First-principles data

Compound & Space group & System & Method & Result & lab value \\
\hline
tetragonal hafnium dioxide & - & - & HSE06@PBE & calculated widest gap near the Fermi level 6.542 eV; calculated gap between filled and empty levels 6.542 eV & HfO2 (phase not stated): band gap = 6.0 eV \\
AuNa₃S₂ & R3̄c & As-for-S substitution, 25% As & DFT-HSE06 & calculated widest gap near the Fermi level 2.056 eV; calculated gap between filled and empty levels 0.000 eV; net spin moment of the cell 1 μB; largest spin moment on one atom 0.325 μB & - \\
Zn₄MgO₅ & I4̄ & - & DFT-HSE06 & calculated widest gap near the Fermi level 2.925 eV; calculated gap between filled and empty levels 2.925 eV & Mg0.2Zn0.8O (wurtzite, P63mc): band gap = 3.58 eV (film, 300 K, UV-Vis transmittance and reflectance) \\
ZnI₂O₆ & P2₁ & Si-for-I substitution (site 1 of 2), 12.5% Si & DFT-PBEsol & calculated widest gap near the Fermi level 2.422 eV; calculated gap between filled and empty levels 0.126 eV & undoped ZnI2O6 (P21): optical gap = 3.9 eV (at room temperature, by optical absorption) \\
stishovite (silicon dioxide) & P4₂/mnm & neutral Li in an interstitial position, 24-atom cell & DFT-PBEsol & calculated widest gap near the Fermi level 5.411 eV; calculated gap between filled and empty levels 0.000 eV & undoped SiO2 (P42/mnm): optical gap = 8.75 eV (single crystal, 290 K, optical absorption threshold) \\
Pb2SSe & R-3m & - & HSE06@PBE & calculated widest gap near the Fermi level 0.776 eV; calculated gap between filled and empty levels 0.776 eV & PbS0.5Se0.5 (alloy, Fm-3m): band gap = 0.33 eV (300 K) \\
GeSiN2O & Cm & neutral O vacancy (next to 2 Ge), 30-atom cell & HSE06@PBE & calculated widest gap near the Fermi level 4.706 eV; calculated gap between filled and empty levels 4.706 eV & - \\
TiZrHf₂O₈ & P4̄2m & - & PBE+U & calculated widest gap near the Fermi level 3.748 eV; calculated gap between filled and empty levels 3.748 eV & - \\
TaCs₃O₈ & I4̄2m & N-for-O substitution (site 1 of 2), 1 in 16 & PBE0@PBE & calculated widest gap near the Fermi level 4.161 eV; calculated gap between filled and empty levels 4.161 eV; net spin moment of the cell 1 μB; largest spin moment on one atom 0.242 μB & - \\
GeSi₂N₄ & Cc & neutral Si vacancy (site 1 of 2), 28-atom cell & DFT-r2SCAN & calculated widest gap near the Fermi level 2.370 eV; calculated gap between filled and empty levels 0.490 eV & - \\
Si (silicon) & - & - & DFT (LDA) & calculated widest gap near the Fermi level 0.557 eV; calculated gap between filled and empty levels 0.557 eV & band gap = 1.1 eV (diamond cubic) \\
BiSc₂SbSe₄Te₂ & P1 & S-for-Te substitution (next to 2 Bi and 1 Sb), 1 in 6 & optB88-vdW & calculated widest gap near the Fermi level 0.585 eV; calculated gap between filled and empty levels 0.585 eV & - \\